Calculated properties

Calculations on orthorhombic HfAl5 [Cmmm] (uniaxially strained by +2% along [001]) with DFT-PBEsol (remark: without LO-TO splitting) yield a top zone-centre optical mode of 313 cm-1.

Calculations on trigonal HgZn2Te3 [P3m1] (applied [1-100]–[11-20] shear of +2.4%) with DFT-HSE06 (remark: without LO-TO splitting) yield a top zone-centre optical mode of 184 cm-1.

Calculations on monoclinic BaAg2SiS2Te2 [C2] with SevenNet-l3i5 (machine-learned potential) (remark: without LO-TO splitting) yield a top zone-centre optical mode of 511 cm-1.

Calculations on NiSi2P3 [Imm2] with DFT-r2SCAN (remark: without LO-TO splitting) yield a top zone-centre optical mode of 518 cm-1.

When unstrained Si (4-layer polytype, P63/mmc) is measured, the highest zone-centre phonon is 516 cm⁻¹ (powder, Raman at room temperature). With DFT (LDA), we obtain for hexagonal diamond Si [P63/mmc] (+1% uniaxial strain along [0001]) (remark: without LO-TO splitting) a top zone-centre optical mode of 506 cm-1.

With DFT-r2SCAN, we obtain for monoclinic VTiGe4 [C2/m] (remark: without LO-TO splitting) a top zone-centre optical mode of 260 cm-1.

Calculations on tetragonal LiLa2CuO2Se2 [P-4m2] with MACE-MPA-0 (machine-learned potential) (remark: without LO-TO splitting) yield a top zone-centre optical mode of 450 cm-1.

Calculations on tetragonal Ni2Ag2SnSb [P4mm] with DFT-PBEsol (remark: without LO-TO splitting) yield a top zone-centre optical mode of 206 cm-1.

In experiments on unstrained Hf0.5Zr0.5SiO4 (alloy, I41/amd), the highest zone-centre phonon is 1014 cm⁻¹ (Raman spectroscopy). With DFT-r2SCAN, we obtain for tetragonal ordered Hf0.5Zr0.5SiO4 [I-4] (biaxial ε∥ = +2.4%, (001) plane) (remark: without LO-TO splitting) a top zone-centre optical mode of 848 cm-1.

With DFT-PBEsol, we obtain for cubic spinel CdIn2O4 (under biaxial strain of +2% in the (110) plane, other dimensions fixed) (remark: without LO-TO splitting) a top zone-centre optical mode of 547 cm-1.

Calculations on monoclinic Au2AsPO8 [C2] (uniaxially strained by +1.2% along [010]) with DFT-PBEsol (remark: without LO-TO splitting) yield a top zone-centre optical mode of 1011 cm-1.

Calculations on ZrTi2AgN [P4/mmm] (+2% uniaxial strain along [110]) with PET-OMAD-S (machine-learned potential) (remark: without LO-TO splitting) yield a top zone-centre optical mode of 622 cm-1.

Calculations on hexagonal MgLuZn [P-62m] (using the MgLaZn cell parameters) with DFT-r2SCAN (remark: without LO-TO splitting) yield a top zone-centre optical mode of 230 cm-1.

Calculations on triclinic SeS [P1] with r2SCAN+D3(BJ) (remark: doubtful: it relaxed to a cell whose proportions differ from the given one's by over 8%; without LO-TO splitting) yield a top zone-centre optical mode of 440 cm-1.

Calculations on rhombohedral BeHg3TeS3 [R3m] ([1-100] axis strained by -2.4%, remaining dimensions unchanged) with DFT-PBEsol (remark: without LO-TO splitting) yield a top zone-centre optical mode of 528 cm-1.

With HISS, we obtain for monoclinic RaS2 [C2/c] (under biaxial strain of +1.6% in the (001) plane, other dimensions fixed) (remark: without LO-TO splitting) a top zone-centre optical mode of 513 cm-1.

With DFT-PBEsol, we obtain for trigonal CGe7 [P3m1] (remark: without LO-TO splitting) a top zone-centre optical mode of 624 cm-1.

Calculations on CuYTe2 [R3m] with rVV10 (remark: without LO-TO splitting) yield a top zone-centre optical mode of 216 cm-1.

With SevenNet-0 (machine-learned potential), we obtain for rhombohedral RbReCl6 [R-3] (biaxial ε∥ = +0.5%, (10-10) plane) (remark: without LO-TO splitting) a top zone-centre optical mode of 329 cm-1.

With DFT-r2SCAN, we obtain for orthorhombic CrNi2 [Immm] (using the MoNi2 cell parameters) (remark: without LO-TO splitting) a top zone-centre optical mode of 229 cm-1.

With DFT-PBEsol, we obtain for InAl2GaAs2Sb2 [Pm] (+1.5% biaxial strain in the (010) plane, other dimensions held) (remark: without LO-TO splitting) a top zone-centre optical mode of 335 cm-1.

Calculations on rhombohedral CdPb3S3Se [R3m] with DFT-r2SCAN (remark: without LO-TO splitting) yield a top zone-centre optical mode of 242 cm-1.

Calculations on Al3NAs2 [I-4m2] (+3% biaxial strain in the (001) plane) with DFT-PBEsol (remark: without LO-TO splitting) yield a top zone-centre optical mode of 458 cm-1.

Calculations on orthorhombic ordered Rb0.5K0.5Sr0.75Ca0.25Bi [Fmm2] (using the Rb2K2Sr3CaSb4 cell parameters) with DFT-r2SCAN (remark: without LO-TO splitting) yield a top zone-centre optical mode of 182 cm-1.

Calculations on orthorhombic MnAlPb [Pnma] with DFT-PBEsol (remark: without LO-TO splitting) yield a top zone-centre optical mode of 323 cm-1.

With rVV10, we obtain for TiW3S5Te3 [P3m1] (remark: without LO-TO splitting) a top zone-centre optical mode of 396 cm-1.

In experiments on unstrained ZnS (F-43m), the highest zone-centre phonon is 277 cm⁻¹ (Raman scattering at room temperature). Calculations on 15R-ZnS [R3m] ([1-100] axis strained by -4.5%, remaining dimensions unchanged) with DFT-PBEsol (remark: without LO-TO splitting) yield a top zone-centre optical mode of 357 cm-1.

With DFT-PBEsol, we obtain for tetragonal Ir2ZnGa [P4/mmm] (remark: without LO-TO splitting) a top zone-centre optical mode of 253 cm-1.

With SevenNet-l3i5 (machine-learned potential), we obtain for Ti2Ru3Al [P4/mmm] (+2.4% biaxial strain in the (001) plane) (remark: without LO-TO splitting) a top zone-centre optical mode of 387 cm-1.

Calculations on cubic VRuIrGa [F-43m] (P = 4.5 GPa) with DFT-PBEsol (remark: without LO-TO splitting) yield a top zone-centre optical mode of 232 cm-1.

Calculations on hexagonal Mg3CuAl3Si2 [P-62m] with DFT-PBEsol (remark: without LO-TO splitting) yield a top zone-centre optical mode of 343 cm-1.

With DFT-r2SCAN, we obtain for Ga4NP2As [R3m] (at 6 GPa) (remark: without LO-TO splitting) a top zone-centre optical mode of 613 cm-1.